Computed values

r2SCAN run on AgAlSe₂ (silver aluminum selenide) (P4₂/m), Si-on-Al substitution (Si_Al), 1 in 8 finished: calculated largest eigenvalue gap in the neighborhood of the Fermi level = 1.901 eV, calculated energy separation between the highest filled and lowest empty states = 0.414 eV; vs expt.: undoped AgAlSe2 (I-42d): band gap = 2.7 eV (powder, diffuse reflectance)
sX-LDA run on AgP₃O₈ (C2/m), Cu-on-Ag substitution (Cu_Ag), 1 in 4 finished: calculated largest eigenvalue gap in the neighborhood of the Fermi level = 4.459 eV, calculated energy separation between the highest filled and lowest empty states = 4.459 eV
HSE06 run on K2Cd2STe2 (C2/m) finished: calculated largest eigenvalue gap in the neighborhood of the Fermi level = 2.321 eV, calculated energy separation between the highest filled and lowest empty states = 2.321 eV
r2SCAN+rVV10 run on Sc₂PbZrO₆ (scandium lead zirconium oxide) (Pmn2₁), S-on-O substitution (S_O) (site 1 of 4), 1 in 24 finished: calculated largest eigenvalue gap in the neighborhood of the Fermi level = 3.001 eV, calculated energy separation between the highest filled and lowest empty states = 3.001 eV
HSE06+D3(BJ) run on GeSbF₅ (P1), As-on-Sb substitution (As_Sb) (site 2 of 2), 1 in 4 finished: calculated largest eigenvalue gap in the neighborhood of the Fermi level = 5.646 eV, calculated energy separation between the highest filled and lowest empty states = 5.646 eV
HSE06 run on Ca₆PtO₈ (calcium platinum oxide) (Fm3̄m), neutral native O interstitial (Oᵢ), 30-atom cell finished: calculated largest eigenvalue gap in the neighborhood of the Fermi level = 3.345 eV, calculated energy separation between the highest filled and lowest empty states = 3.345 eV
HSE06 run on BaAl4SeS6 (Pm), close pair finished: calculated largest eigenvalue gap in the neighborhood of the Fermi level = 3.901 eV, calculated energy separation between the highest filled and lowest empty states = 3.901 eV, pair interaction energy (negative = attractive) = -0.004 eV
B3LYP run on CsAu₃S₂ (cesium gold sulfide) (P3̄m1), P-on-S substitution (P_S), 1 in 12 (remark: doubtful) finished: calculated largest eigenvalue gap in the neighborhood of the Fermi level = 1.724 eV
HSE06 run on In₂Al₅As₇ (indium aluminum arsenide) (Cm), neutral antisite In on the As sublattice (In_As) (site 7 of 7), 42-atom cell (remark: doubtful: the moment doesn't fit the electron count, so bands are partly filled on this k-mesh) finished: calculated largest eigenvalue gap in the neighborhood of the Fermi level = 0.767 eV, calculated energy separation between the highest filled and lowest empty states = 0.000 eV, total spin magnetic moment of the cell = 1 Bohr magnetons, maximum atom-resolved spin moment = 0.173 Bohr magnetons
rVV10 run on ordered Hf₀.₂₅Zr₀.₇₅SSe (P3), P-on-S substitution (P_S) (next to 1 Hf and 2 Zr), 1 in 12 finished: calculated largest eigenvalue gap in the neighborhood of the Fermi level = 0.514 eV, calculated energy separation between the highest filled and lowest empty states = 0.000 eV
GW (G0W0@r2SCAN) run on SO₃ (sulfur trioxide) (P2₁/c) finished: calculated largest eigenvalue gap in the neighborhood of the Fermi level = 9.200 eV, calculated energy separation between the highest filled and lowest empty states = 9.200 eV
MS1 run on CsRbTeSe (P3m1), neutral Se-on-Te antisite, 36-atom cell finished: calculated largest eigenvalue gap in the neighborhood of the Fermi level = 1.019 eV, calculated energy separation between the highest filled and lowest empty states = 1.019 eV